Computed values

Task: estimate the PET-OMat-S (machine-learned potential) result for BN (F-43m) (+1% biaxial strain in the (111) plane).
Answer: volume per atom 6.1 Å^3/atom
Experiment gives unstrained BN (F-43m) a volume of 5.91 Å³/atom (diffraction).

Task: estimate the GGA-PBEsol result for NbNi2 (P63/mmc) (-1% biaxial strain in the (0001) plane).
Answer: volume per atom 12.3 Å^3/atom

Q: What does HSE06+D3(BJ) give for gray As (R-3m) (at 1 GPa)?
A: The volume per atom is 19.8 Å^3/atom.
When As (R-3m) at ambient pressure is measured, the volume is 21.33 Å³/atom (78 K, diffraction).

Q: What does r2SCAN meta-GGA give for trigonal Ga₂Co₃Mn (P-3m1) (+2.4% uniaxial strain along [1-100])?
A: The volume per atom is 11.7 Å^3/atom.

Task: estimate the GFN1-xTB (tight binding) result for trigonal NiCo₂NbSi₅ (P3m1) (+1.5% uniaxial strain along [1-100]).
Answer: volume per atom 14.6 Å^3/atom

Task: estimate the rev-vdW-DF2 result for trigonal Hf₅S₃Se₆Te (P3m1).
Answer: volume per atom 24.5 Å^3/atom

Task: estimate the GGA-PBEsol result for tetragonal Ni₂PdSi₂ (I4/mmm) (at 6 GPa).
Answer: volume per atom 12.4 Å^3/atom

Q: What does GFN1-xTB (tight binding) give for 3R-WS2 (R3m) (+1% uniaxial strain along [1-100]) (remark: doubtful: it relaxed to a cell whose proportions differ from the given one's by over 8%)?
A: The volume per atom is 17.1 Å^3/atom.
Experimentally, unstrained WS2 (R3m) has a volume of 17.74 Å³/atom (diffraction).

Q: What does PET-OMat-S (machine-learned potential) give for tetragonal Cu₂CoMnTe₄ (P-42m)?
A: The volume per atom is 24.4 Å^3/atom.

Task: estimate the r2SCAN meta-GGA result for Ti6Al2O (P-3m1).
Answer: volume per atom 15.0 Å^3/atom

Task: estimate the EAM (force field) result for rhombohedral Cu₆Ta₇ (R-3m).
Answer: volume per atom 14.9 Å^3/atom

Task: estimate the HSE06 hybrid DFT result for AlB2-type ZrB2 (P6/mmm) (-1% uniaxial strain along [1-100]).
Answer: volume per atom 10.1 Å^3/atom
In the lab, unstrained ZrB2 (P6/mmm) shows a volume of 10.18 Å³/atom (diffraction).

Q: What does GGA-PBEsol give for monoclinic GaOsO₄ (P2₁/c) (+0.5% biaxial strain in the (100) plane)?
A: The volume per atom is 10.5 Å^3/atom.

Task: estimate the r2SCAN meta-GGA result for cubic GeNbF₆ (Fm-3m).
Answer: volume per atom 18.7 Å^3/atom

Task: estimate the HSE06 hybrid DFT result for monoclinic Cs₂H₂Te (C2/c).
Answer: volume per atom 36.0 Å^3/atom

Task: estimate the GGA-PBEsol result for HfTi3O8 (Immm) (+1.6% uniaxial strain along [100]).
Answer: volume per atom 10.9 Å^3/atom

Q: What does SevenNet-l3i5 (machine-learned potential) give for tetragonal CuAg₂CaF₈ (I-4)?
A: The volume per atom is 13.5 Å^3/atom.

Q: What does TM give for trigonal BiSnCsBr₆ (P312)?
A: The volume per atom is 42.9 Å^3/atom.

Q: What does PET-OMAD-S (machine-learned potential) give for PdCl2 (Pa-3)?
A: The volume per atom is 18.4 Å^3/atom.
Measurements on PdCl2 (Pnnm) find a volume of 23.33 Å³/atom (diffraction).

Task: estimate the r2SCAN meta-GGA result for tetragonal CuNi₄Pt₃ (I4/mmm) (at 10 GPa) (remark: doubtful).
Answer: volume per atom 12.1 Å^3/atom

Q: What does MACE-MPA-0 (machine-learned potential) give for tetragonal TiCuCdSe₄ (I-4) (remark: doubtful: it relaxed to a cell whose proportions differ from the given one's by over 8%)?
A: The volume per atom is 26.7 Å^3/atom.

Task: estimate the HSE06 hybrid DFT result for Tl3WO3F3 (R3) (at 2 GPa).
Answer: volume per atom 18.2 Å^3/atom

Q: What does HISS give for monoclinic Nb₂Zr₂C₃ (C2/m)?
A: The volume per atom is 13.5 Å^3/atom.

Task: estimate the GGA-PBEsol result for Fe2S3N (C2/m) (C2/m order with 50% unlike pairs).
Answer: volume per atom 11.5 Å^3/atom